{"formula": "Fe₂CoNi intermetallic", "sg": "P4/mmm, No. 123", "case": "(001) plane strained biaxially by -0.5%", "xc": "DFT-LDA", "near-Fermi-level density of states (DOS, window half-width ≈ 0.2 eV) [states/eV per atom]": 1.618, "⟨vF⟩ [10⁵ m/s]": 2.107, "spin polarisation of the electronic states near the Fermi level [%]": 35.08, "largest single-site spin moment (m_max) [μB]": 1.713, "total energy per atom referenced to zero strain [meV atom⁻¹]": 0.589, "mean in-plane normal stress in the tension-positive convention [GPa]": -1.695}
{"formula": "ScCu₂InO₄ (scandium copper indium oxide)", "sg": "C2/m, No. 12", "case": "(100) plane strained biaxially by +1.2%", "xc": "GGA-PBEsol", "theoretical lowest direct band-gap energy E_dir [eV]": 1.240}
{"formula": "Rb₂SeCl₃I₃", "sg": "R3m, No. 160", "case": "at 2 GPa", "xc": "HSE", "theoretical band gap [eV]": 1.82}
{"formula": "Co₃NiSi₄ (cobalt nickel silicide)", "sg": "R3, No. 146", "case": "at 12 GPa", "xc": "GGA-PBEsol", "near-Fermi-level density of states (DOS, window half-width ≈ 0.2 eV) [states/eV per atom]": 0.384}
{"formula": "L12 Fe₃Ga", "case": "(001) plane strained biaxially by -0.75%", "xc": "GGA-PBEsol", "near-Fermi-level density of states (DOS, window half-width ≈ 0.2 eV) [states/eV per atom]": 0.522, "⟨vF⟩ [10⁵ m/s]": 2.628, "spin polarisation of the electronic states near the Fermi level [%]": -9.78, "largest single-site spin moment (m_max) [μB]": 2.304, "total energy per atom referenced to zero strain [meV atom⁻¹]": 0.595, "mean in-plane normal stress in the tension-positive convention [GPa]": -0.986, "observed": "unstrained Fe3Ga (Fm-3m): ordered moment 2.5 μB (for Fe)"}
{"formula": "Pb3Ti2O7", "sg": "I4/mmm", "xc": "r²SCAN", "V/N [A^3/atom]": 13.3}
{"formula": "ordered W₀.₅Mo₀.₅", "sg": "Cmmm, No. 65", "case": "uniaxial strain ∥ [001]: +0.8%", "xc": "EAM (force field)", "lowest optical phonon frequency at Γ (imaginary shown as negative) [cm-1]": 146.4}
{"formula": "BiRu2AsO6", "sg": "R3", "case": "-1% biaxial strain in the (0001) plane", "xc": "GGA-PBEsol", "out-of-plane strain normal to (0001) [%]": 1.321}